Simulation summary

triclinic Ba3Nb2O18P4 (P-1) by r2SCAN+rVV10 => average volume per atom 14.8 Å3/atom
monoclinic V2HoCaO6 (Pc) by HSE06 => average volume per atom 10.9 Å3/atom
orthorhombic AlYTb (Pnma), without spin polarization by r2SCAN => average volume per atom 26.6 Å3/atom
orthorhombic MgScO4B (Pmc21) by r2SCAN => average volume per atom 10.2 Å3/atom
3R-copper aluminum oxide by r2SCAN => average volume per atom 9.9 Å3/atom [experiment: volume 10.04 Å³/atom (diffraction)]
V2Ho2O7 pyrochlore by r2SCAN => average volume per atom 11.2 Å3/atom
Al2VF9 (P-3m1) by r2SCAN+U => average volume per atom 12.6 Å3/atom
rhombohedral RbBS2 (R-3c) by r2SCAN => average volume per atom 27.6 Å3/atom [experiment: volume 26.48 Å³/atom (diffraction)]
orthorhombic PtK2As2 (Cmcm) by r2SCANh => average volume per atom 28.2 Å3/atom
Fe2ReAl (P4/mmm) by r2SCAN => average volume per atom 12.9 Å3/atom
monoclinic Cd2Ge2AsP3 (C2) by r2SCAN => average volume per atom 23.1 Å3/atom
orthorhombic Zn5Rh (Immm) by r2SCAN => average volume per atom 13.6 Å3/atom
rhombohedral ordered ZnTe0.5Se0.5 (R3m) by r2SCAN => average volume per atom 25.6 Å3/atom
tetragonal Zr8Y2O19 (P-4m2) by r2SCAN => average volume per atom 11.8 Å3/atom
hexagonal OsNa2O4 (P-62m) by r2SCAN+rVV10 => average volume per atom 11.5 Å3/atom
tetragonal InPS4 (I-4) by r2SCAN => average volume per atom 25.0 Å3/atom [experiment: volume 23.87 Å³/atom (diffraction)]
face-centered cubic nickel by r2SCAN => average volume per atom 10.5 Å3/atom [experiment: volume 10.94 Å³/atom (diffraction)]
LaFe3(BO3)4 (R32) by r2SCAN+U => average volume per atom 10.3 Å3/atom [experiment: volume 10.09 Å³/atom (diffraction)]
monoclinic Pd5Se4 (P21/c) by r2SCAN => average volume per atom 18.8 Å3/atom
Tc2Fe4Ga2C (P4/mmm) by r2SCAN => average volume per atom 12.4 Å3/atom
V2O5 (Pmmn) by HSE06 => average volume per atom 13.8 Å3/atom [experiment: volume 12.65 Å³/atom (diffraction)]
cubic La3GeI3 (I4132) by r2SCAN+rVV10 => average volume per atom 36.1 Å3/atom [experiment: volume 35.75 Å³/atom (diffraction)]
V2MnNi (Fm-3m) by r2SCAN => average volume per atom 12.4 Å3/atom
orthorhombic CrTbSe3 (Pnma) by r2SCAN+rVV10 => average volume per atom 20.7 Å3/atom